{"formula": "Ni₂BaSi₂", "sg": "Cmcm", "xc": "r²SCAN+rVV10", "density [g/cm³]": 5.31, "energy above competing phases [meV/atom]": -29, "cohesive energy [eV/atom]": 4.93, "states at Fermi level [per eV per atom]": 0.31}
{"formula": "TbKO₂", "sg": "R-3m", "xc": "r2SCAN", "volume [Å³ per atom]": 16.2}
{"formula": "CuRbF₄", "sg": "I4/mcm", "xc": "r2SCAN", "energy of formation [eV per atom]": -2.14}
{"formula": "AgRuF7", "sg": "C2/c", "xc": "r²SCAN+rVV10", "energy of formation [eV per atom]": -1.73}
{"formula": "BaLu2F8", "sg": "C2/m", "xc": "an estimate of Eu²⁺'s light (r²SCAN+U ΔSCF and a learned potential's force constants)", "estimated Stokes shift of Eu²⁺ [eV]": 0.09, "estimated width of Eu²⁺'s emission band at 300 K [meV]": 117}
{"formula": "CoB₂O₄ (cobalt metaborate)", "sg": "Imm2", "xc": "r2SCAN", "density [g/cm³]": 4.11, "cohesive energy [eV/atom]": 6.22}
{"formula": "Cr₃InSe₂S₄", "sg": "Imm2", "xc": "r2SCAN", "energy of formation [eV per atom]": -0.93}
{"formula": "NaSrAlF6", "sg": "F-43m", "xc": "PBE", "calculated band gap [eV]": 6.80}
{"formula": "Al₂TiSi", "sg": "I-4m2", "xc": "PBE", "net moment [μB per atom]": 0.00}
{"formula": "Na₄Si₅N₈", "sg": "C2", "xc": "r2SCAN", "calculated least direct gap [eV]": 4.28}
{"formula": "LaNiO3", "sg": "R-3c", "xc": "r2SCAN", "energy of formation [eV per atom]": -2.49}
{"formula": "cubic perovskite thallium manganese trichloride", "xc": "HSE06", "volume [Å³ per atom]": 25.8}
{"formula": "Cd₃V₂O₈ (cadmium orthovanadate)", "sg": "C2/m", "xc": "mBJ", "calculated excess of the least direct gap over the band gap in mBJ [eV]": 0.07}
{"formula": "ZrMo2O8", "sg": "P-3m1", "measured": "ZrMo2O8 (C2/c): volume = 13.00 Å³/atom (diffraction)", "xc": "r2SCAN", "volume [Å³ per atom]": 16.7}
{"formula": "double perovskite MoYBa₂O₆", "xc": "r2SCAN", "density [g/cm³]": 6.23, "energy above competing phases [meV/atom]": -28, "cohesive energy [eV/atom]": 6.16, "states at Fermi level [per eV per atom]": 0.29}
{"formula": "Mn₂ThB₂", "sg": "Fddd", "xc": "r2SCAN", "largest atomic moment [μB]": 2.25, "magnetisation [T]": 0.00, "size of the spin polarisation at Fermi level [%]": 0.0, "lead of parallel spins over the best other order [meV per magnetic atom]": -35.6}